Computed values

CHGNet 0.3.0 (machine-learned potential) predicts that tetragonal Ga4BAs5 (I-4m2) (uniaxial strain ε = +2% along [100]) has an atomic volume of 21.4 Å³ per atom.
PBEsol gives tetragonal Li2CdSiSe4 (I-4) an atomic volume of 23.8 Å³ per atom.
HSE06 gives monoclinic Ca2Os2Si2C (C2/m) an atomic volume of 17.3 Å³ per atom.
PBEsol predicts that rhombohedral Cs4HgP2 (R-3m) has an atomic volume of 43.1 Å³ per atom.
r²SCAN gives monoclinic BaAu2SnO2Se2 (C2) an atomic volume of 26.3 Å³ per atom.
r²SCAN predicts that CoPtF6 (R-3) (+1.6% biaxial strain in the (10-10) plane) has an atomic volume of 12.5 Å³ per atom. In the lab, unstrained CoPtF6 (R-3) shows a volume of 12.46 Å³/atom (diffraction).
PBEsol gives orthorhombic TaNb2Au6In3 (Cmmm) an atomic volume of 18.1 Å³ per atom.
HSE06 gives CaPtN (P42/mmc) an atomic volume of 16.9 Å³ per atom.
PBEsol gives trigonal InAl2P2As (P3m1) an atomic volume of 22.8 Å³ per atom.
r2SCAN+SOC predicts that tetragonal Ru2Ga3 (I4/mmm) has an atomic volume of 13.8 Å³ per atom.
r2SCAN+D4 gives orthorhombic CsK4Cl5 (Immm) an atomic volume of 33.3 Å³ per atom.
HSE06+D3(BJ) gives monoclinic In2Ga2S3Se (Cm) (under biaxial strain of +1% in the (100) plane) an atomic volume of 24.1 Å³ per atom.